Calculated properties

Calculations on PbSi5C5Sn (Cm, #8) with DFT (PBE) yield a volume of 15.2 Å³/atom.
Calculations on Cr2MnSb3 (P-3m1, #164) (-1% (0001) biaxial strain) with DFT (PBEsol) yield a volume of 18.8 Å³/atom.
With GFN1-xTB (tight binding), we obtain for NbWSe4 (P-6m2) a volume of 18.3 Å³/atom.
With GFN1-xTB (tight binding), we obtain for Ga6InAlN8 (P-42m, #111) a volume of 13.3 Å³/atom.
Calculations on α-quartz SiO2 (P3_221, #154) (+1% (0001) biaxial strain) with PET-OMat-S+D3(BJ) (machine-learned potential) yield a volume of 12.9 Å³/atom. In the lab, unstrained SiO2 (P3121) shows a volume of 12.58 Å³/atom (diffraction).
Calculations on Hg2MgSTe2 (Imm2) (+2% uniaxial strain along [100]) with DFT-LDA yield a volume of 29.4 Å³/atom.
Calculations on antifluorite Rb2S with DFT (PBE) yield a volume of 40.3 Å³/atom. Experimentally, it has a volume of 37.31 Å³/atom (diffraction).
With MACE-MPA-0 (machine-learned potential), we obtain for NbP (P6_3/mmc, #194) (initially NiAs-type) a volume of 15.8 Å³/atom.
With DFT (PBEsol), we obtain for LiNbS3 (C2/m) (at 16 GPa) a volume of 14.8 Å³/atom.
With PET-OMAD-S (machine-learned potential), we obtain for Hf2ZrCN2 (Imm2, #44) a volume of 11.8 Å³/atom.
Calculations on ScTi3N4 (Pm-3m, #221) with DFT (PBE) yield a volume of 10.0 Å³/atom.
Calculations on ordered TaAs0.5P0.5 (Imm2, #44) (-1% (001) biaxial strain) with DFT (PBE) yield a volume of 16.6 Å³/atom.
With WC, we obtain for LaY2ScO6 (P3m1) a volume of 13.4 Å³/atom.
Calculations on Cs2LiInI6 (P4/mmm, #123) (pressure: 2 GPa) with DFT (PBE) yield a volume of 38.8 Å³/atom.
Calculations on LiPtO6Cl (P312, #149) with RPBE yield a volume of 11.7 Å³/atom.
Calculations on Li3Ga3NbO8 (R-3m, #166) with DFT (PBE) yield a volume of 10.5 Å³/atom.
With DFT (PBE), we obtain for ScFeRh (Imma, #74) (-3% (001) biaxial strain) a volume of 15.0 Å³/atom.
With DFT (PBEsol), we obtain for ordered Sc0.5Ga0.5N (P-4m2, #115) a volume of 12.8 Å³/atom.
Calculations on HfMoTiN3 (Imm2) (+1% biaxial strain in the (001) plane) with PET-MAD-S 1.6 (machine-learned potential) yield a volume of 10.6 Å³/atom.
With rVV10, we obtain for Hf2Si4C5 (R-3m, #166) a volume of 12.0 Å³/atom.
Calculations on MgH4ZnO4 (P2/m, #10) (+1.2% (100) biaxial strain) with PBE+D3(BJ) yield a volume of 8.2 Å³/atom.
With DFT (PBEsol), we obtain for Al2CS (R3m, #160) a volume of 15.4 Å³/atom.
Calculations on VNb2TaO8 (P2/m) (-0.5% biaxial strain in the (100) plane) with MACE-MPA-0 (machine-learned potential) yield a volume of 12.1 Å³/atom.
With rVV10, we obtain for Ge2Ga2Te5 (P-3m1, #164) (+2.4% (0001) biaxial strain) a volume of 28.9 Å³/atom.